| Compound | Space group | System | Method | Remark | Calculated bandgap [eV] | measured |
|---|---|---|---|---|---|---|
| orthorhombic CoPd₃Si₈ | Cmmm | using the CoNi₃Si₈ cell parameters | GGA-PBEsol | - | 0.0 | - |
| LiO2Cl | Cmcm | at 2 GPa | r2SCAN+rVV10 | - | 2.8 | - |
| monoclinic LaCN₂Br | P2₁/m | using the LaCN₂Cl cell parameters | HSE06 | - | 4.6 | - |
| rhombohedral HfTeH₂ | R3̄m | - | rev-vdW-DF2 | - | 0.2 | - |
| tetragonal AgRu₇ | P4/mmm | - | OFR2 | - | 0.0 | - |
| tetragonal Mo₅Ru | P4/mmm | using the Ta₅Ru cell parameters | HSE03 | - | 0.0 | - |
| weberite-type La₃TaO₇ | Cmcm | uniaxial [100] strain of +0.5% | RS-DDH | - | 5.6 | unstrained La3TaO7 (orthorhombic weberite, Cmcm): band gap 4.6 eV |
| monoclinic HfTi₂O₆ | Cm | - | HSE06 | - | 4.0 | - |
| trigonal Hg₆S₂Se₃Te | P3m1 | - | HSE06 | - | 0.0 | - |
| hexagonal WS₂ | P6₃mc | - | HISS+SOC | - | 0.0 | WS2 (phase not stated): band gap 1.35 eV (indirect, n-type) |
| RbK2H2F | I4/mmm | -0.75% biaxial strain in the (001) plane | HSE06 | - | 4.9 | - |
| rhombohedral CaScSe₂ | R3̄m | using the CaYSe₂ cell parameters | rVV10 | - | 0.0 | - |
| trigonal AsP | P3̄m1 | P = 6 GPa | HSE06+D3(BJ) | - | 0.0 | P0.5As0.5 (alloy, Cmce) at ambient pressure: band gap 0.26 eV (absorption edge from polarised infrared reflection) |
| BaBiSe3 | C2/m | - | GLLB-SC | - | 1.9 | BaBiSe3 (orthorhombic BaBiSe3 type, P212121): band gap 0.9 eV (powder, 300 K, diffuse reflectance) |
| monoclinic Sr₂Au₂Zn₃Si₃ | C2 | - | GGA-PBEsol | - | 0.0 | - |
| cubic Hf₃TaO | Pm3̄m | +4.5% strain along [110], no Poisson relaxation | HISS+SOC | - | 0.0 | - |
| B3 BeS | - | - | mBEEF | - | 3.9 | band gap 5.5 eV |
| tetragonal CaRh₂GaSi | I4mm | P = 15 GPa | HSE06 | - | 0.0 | - |
| trigonal AlInWO₆ | P312 | ε_biax = -1% in the (101̄0) plane | HSE06 | - | 3.7 | - |
| Zn2Sc3InO8 | R-3m | - | sX-LDA | - | 4.5 | - |
| orthorhombic Pb₂CdSSe₂ | Imm2 | - | HSE06 | - | 0.9 | - |
| KYIn2Cl6 | R3 | - | LDA | doubtful: it relaxed to a cell whose proportions differ from the given one's by over 8% | 3.2 | - |
| orthorhombic Mo₂PtNi | Pmm2 | using the Mo₂PtAg cell parameters | HSE12s | - | 0.0 | - |
| tetragonal MgHgSi₂As₄ | I4̄ | - | HSE06 | - | 1.5 | - |